DFT results

Crystal, Space group, System, lab value, Functional, Remark, Result
AlBN2, "P3m1, no. 156", -, -, DFT (PBEsol), -, C13 112.5 GPa; C33 640.2 GPa; C44 120.3 GPa; ν (Hill average) 0.261; empirically estimated Vickers hardness 21.71 GPa; polycrystalline longitudinal sound velocity 11.55 km/s
AgBr (silver bromide), "Fm-3m, no. 225", keeping the AgCl lattice, "unstrained AgBr (phase not stated): smallest direct gap = 4.44 eV (4.2 K, exciton peak plus binding energy, optical absorption)", PBE0, -, computed direct band gap 4.775 eV
Hf3Ni4Sn4Ti, "P-43m, no. 215", -, -, DFT (PBEsol), -, B0 139 GPa
ordered Mg0.25Zn0.75Se, "Cm, no. 8", -, -, PBE+D3, -, conduction-band effective mass 0.12 m₀
GaRu2Ti, "P4/mmm, no. 123", -, -, DFT (PBEsol), -, lowest zone-centre optic mode frequency (negative when imaginary) 123.0 cm⁻¹; basal-plane ρe-ph at room temperature 16.35 μΩ cm; phonon contribution to the c-axis resistivity at room temperature 9.944 μΩ cm; λe-ph 0.311; electron mean free path at room temperature 8.493 nm
AlInN3Sc, "P3m1, no. 156", -, -, r²SCAN+rVV10, doubtful: it includes the strain energy of another functional's geometry, formation energy -1.18 eV per atom
rhombohedral antimony, -, -, "C44 = 39.5 GPa (295 K, quoted from Pace et al.), Poisson's ratio = 0.33 (rhombohedral, polycrystal, derived from measured elastic moduli), longitudinal speed of sound = 3420 m/s, or 3.42 km/s, transverse speed of sound = 1800 m/s, or 1.8 km/s (295 K), Debye temperature = 200 K (calorimetric, heat capacity Debye fit)", PET-OMAD-S (machine-learned potential), -, "C44 31.48 GPa; ν (Hill average) 0.232; polycrystalline longitudinal sound velocity 3.254 km/s; speed of sound (shear waves, polycrystal) 1.921 km/s; Debye temperature ΘD from the average sound velocity 204.5 K"
Cd4Sr, "I4/mmm, no. 139", -, -, DFT (PBE), -, DOS near EF (about ±0.2 eV) 0.521 states/eV per atom
φ-AgIn2, I4/mcm, +1% biaxial strain in the (001) plane, -, DFT (PBEsol), -, basal-plane ρe-ph at room temperature 10.41 μΩ cm; phonon contribution to the c-axis resistivity at room temperature 11.12 μΩ cm; λe-ph 0.638; electron mean free path at room temperature 9.449 nm
TaNbN2, P4/mmm, on the lattice of TaNbC2, -, r²SCAN+SOC, doubtful, ⟨vF⟩ 8.013 10⁵ m/s
AlCuRu2, "I-4m2, no. 119", keeping the Ag2CuAl lattice, -, DFT (PBEsol), -, "DOS near EF (about ±0.2 eV) 1.037 states/eV per atom; ⟨vF⟩ 2.292 10⁵ m/s; free-carrier plasma energy averaged over all directions 3.440 eV; bare in-plane plasma frequency ωp,ab 3.619 eV; ħω_p,c 3.050 eV; orientation-averaged ρλ product 11.62 10⁻¹⁶ Ω m²"
C14 Os2Sc, -, -, -, DFT (PBEsol), -, volume 16.3 Å3/atom
ordered Cd0.5Zn0.5Se, "P3m1, no. 156", -, -, PET-OMAD-S (machine-learned potential), -, volume 25.2 Å3/atom
C2NbZr, "P4/mmm, no. 123", -, -, DFT (PBE), -, computed band gap 0.00 eV
IrNbPtRu, "P4mm, no. 99", -, -, DFT (PBEsol), -, electrical resistivity at 300 K 17.5 μΩ cm
CsCl-type RuTi, -, -, volume = 14.42 Å³/atom (diffraction), DFT (LDA), -, volume 13.8 Å3/atom